Simulation summary

Fe₂PtPd (P4/mmm), -1% equibiaxial strain in (100)
functional: PBE
total magnetic moment per atom: 1.61 μ_B/atom

Ba₄MnFeO₆ (Cc)
functional: r²SCAN
total magnetic moment per atom: 0.08 μ_B/atom

KCr₃As₅O₁₉ (Cm)
functional: r²SCAN
total magnetic moment per atom: 0.21 μ_B/atom

TaVCo4 (F-43m), -3.6% uniaxial strain along [001], other dimensions held
functional: PBEsol
remark: doubtful
total magnetic moment per atom: 0.00 μ_B/atom

BaMnO₃ (P6₃mc), +1.5% equibiaxial strain in (0001)
functional: WC
total magnetic moment per atom: 0.60 μ_B/atom

MnPtAs (P4₂/mmc), lattice fixed to that of MnPtSb
functional: rev-vdW-DF2
total magnetic moment per atom: 1.51 μ_B/atom

MnFe2Al (I4/mmm), at 3 GPa
functional: LDA
total magnetic moment per atom: 0.00 μ_B/atom
experiment: MnFe2Al (Fm-3m) at ambient pressure: saturation moment per atom 0.295 μB (spontaneous magnetisation)

NiFe₅Pt₂ (Cmmm)
functional: PBE
total magnetic moment per atom: 1.88 μ_B/atom